{"formula": "Ga2BaSe2Te2", "sg": "Cccm, no. 66", "xc": "PET-OMAD-S (machine-learned potential)", "remark": "without LO-TO splitting", "highest optical phonon frequency at Γ [cm⁻¹]": 253}
{"formula": "Ca5Bi2O2", "sg": "P4/mmm", "xc": "LDA", "remark": "doubtful: it includes the strain energy of another functional's geometry", "E_form [eV per atom]": -2.0}
{"formula": "Ni2Ru3Mo", "sg": "Amm2, no. 38", "case": "uniaxial [100] strain of +2%, laterally clamped", "xc": "HISS", "remark": "doubtful: the k-mesh, or the interpolation on it, may be too coarse", "electronic density of states near the Fermi level (within about 0.2 eV) [states/eV per atom]": 0.668}
{"formula": "In2AgAu2Co", "sg": "R3m, no. 160", "case": "constrained to the PdAu2AgIn2 lattice", "xc": "BLYP", "electronic density of states near the Fermi level (within about 0.2 eV) [states/eV per atom]": 0.806, "spin polarisation in the vicinity of the Fermi level [%]": -55.14, "largest local magnetic moment (spin contribution) [Bohr magnetons]": 1.722}
{"formula": "Ni2Si", "sg": "Fm-3m, no. 225", "xc": "LDA", "remark": "without LO-TO splitting", "highest optical phonon frequency at Γ [cm⁻¹]": 420}
{"formula": "Hf2Pd3Si4", "sg": "P-3m1", "xc": "vdW-DF-C09", "electronic density of states near the Fermi level (within about 0.2 eV) [states/eV per atom]": 0.433}
{"formula": "CSe2", "sg": "Pa-3, no. 205", "case": "pressure: 6 GPa", "xc": "r2SCAN+rVV10", "lattice parameter a [Å]": 6.404, "crystallographic density Dx [g/cc]": 4.298, "average nearest-neighbor distance ⟨dNN⟩ [Å]": 1.685, "minimum first-shell distance around C [Å]": 1.685, "first-shell C bond distance (max.) [Å]": 1.685, "volume change [%]": -25.43}
{"formula": "CaIn2SiO6", "sg": "Cc", "case": "at 4 GPa", "xc": "r2SCAN", "volume per atom [Å^3/atom]": 13}
{"formula": "Li2Ba2AsBi", "sg": "Ama2, no. 40", "xc": "BEEF-vdW", "remark": "doubtful: it includes the strain energy of another functional's geometry", "E_form [eV per atom]": -0.9}
{"formula": "Sc10Sb3As5Te2", "sg": "Amm2, no. 38", "xc": "MACE-MPA-0 (machine-learned potential)", "bulk modulus B0 [GPa]": 70}
{"formula": "PbMg3SrN4", "sg": "P1, no. 1", "case": "P1-ordered, unlike-pair fraction 46%", "xc": "PET-MAD-S 1.6+D3(BJ) (machine-learned potential)", "bulk modulus B0 [GPa]": 98}
{"formula": "B11 TiAg", "sg": "P4/nmm", "xc": "rev-vdW-DF2", "remark": "doubtful", "Fermi-surface average of vF [10⁵ m/s]": 3.421}
{"formula": "C18H10O4", "sg": "P-1", "xc": "rVV10", "volume per atom [Å^3/atom]": 10, "expt.": "volume 10.14 Å³/atom (173 K, diffraction)"}
{"formula": "Mg2BeCd3Te6", "sg": "P3m1", "case": "-1.5% biaxial strain in the (0001) plane, other dimensions held", "xc": "r2SCANh", "calculated direct gap Eg,dir [eV]": 2.179}
{"formula": "PbAlNb6", "sg": "Pm-3, no. 200", "xc": "PBEsol", "volume per atom [Å^3/atom]": 18}
{"formula": "Fe2MnSiGe", "sg": "Pmm2, no. 25", "xc": "HSEsol", "magnetic moment [μB/atom]": 1.7}
{"formula": "CS14", "sg": "R-3m, no. 166", "case": "pressure: 4.5 GPa", "xc": "r2SCAN+D3(BJ)", "volume change [%]": -18.57}
{"formula": "Al2Ga4P3As3", "sg": "Pm, no. 6", "case": "+3.6% strain applied along the [100] axis", "xc": "PET-OMat-S (machine-learned potential)", "volume per atom [Å^3/atom]": 23}
{"formula": "Fe2Sb3", "sg": "R-3c, no. 167", "xc": "SevenNet-0 (machine-learned potential)", "remark": "doubtful: it relaxed to a cell whose proportions differ from the given one's by over 8%", "shear modulus (VRH average) [GPa]": 28.50, "modulus of elasticity (Hill average) [GPa]": 78.27, "c11 [GPa]": 132.6, "c12 [GPa]": 76.17, "c13 [GPa]": 96.02, "c33 [GPa]": 125.4}
{"formula": "Sn4PdNiOs2Ta4", "sg": "I-4, no. 82", "xc": "PET-OMat-S+D3(BJ) (machine-learned potential)", "volume per atom [Å^3/atom]": 19}
{"formula": "AsSe", "sg": "P2_1/c, no. 14", "case": "-2% strain applied along the [010] axis", "xc": "SCAN0", "calculated direct gap Eg,dir [eV]": 2.894}
{"formula": "PtO2", "case": "nanosheet", "xc": "HSE06@PBE", "valence band maximum below the vacuum level [eV]": 8.0}
{"formula": "Ni3Pt2Mn", "sg": "Pmmm, no. 47", "case": "pressure: 12 GPa", "xc": "PET-OMat-S (machine-learned potential)", "volume per atom [Å^3/atom]": 12}
{"formula": "NiZn2In", "sg": "P63/mmc", "xc": "PET-OMat-S (machine-learned potential)", "bulk modulus B0 [GPa]": 90}
{"formula": "Ni3Ti", "sg": "Pmmn, no. 59", "xc": "PBEsol", "electronic density of states near the Fermi level (within about 0.2 eV) [states/eV per atom]": 0.492, "E − E(P63/mmc) [meV atom⁻¹]": 57.37}
{"formula": "Si2H2Cl4", "sg": "P2_1/c, no. 14", "case": "uniaxial [001] strain of +1.5%, laterally clamped", "xc": "MS-PBEl", "remark": "doubtful", "hole eff. mass (directional harmonic avg.) [m_e]": 7.326}
{"formula": "Pd2Pt7La3", "sg": "R-3m, no. 166", "xc": "SG4", "volume per atom [Å^3/atom]": 19}
{"formula": "AgCd2GaO4", "sg": "Ama2", "xc": "MACE-MPA-0 (machine-learned potential)", "E_form [eV per atom]": -1.2}
{"formula": "Al3CuCo3Ru", "sg": "P4mm, no. 99", "xc": "PBEsol+DMFT", "largest screened d-shell local moment in the paramagnetic phase [Bohr magnetons]": 1.231, "max. d-shell μ_inst [Bohr magnetons]": 1.717, "effective mass enhancement": 3.115}
{"formula": "Li2ZnGeS2Se2", "sg": "Fmm2", "xc": "r2SCAN", "remark": "doubtful", "hole eff. mass (directional harmonic avg.) [m_e]": 0.895}
{"formula": "CoIr5", "sg": "Cmmm, no. 65", "xc": "SevenNet-0 (machine-learned potential)", "volume per atom [Å^3/atom]": 14}
{"formula": "ZrScNO2", "sg": "Imma, no. 74", "xc": "PBEsol", "imaginary part of the refractive index at 193 nm": 1.194}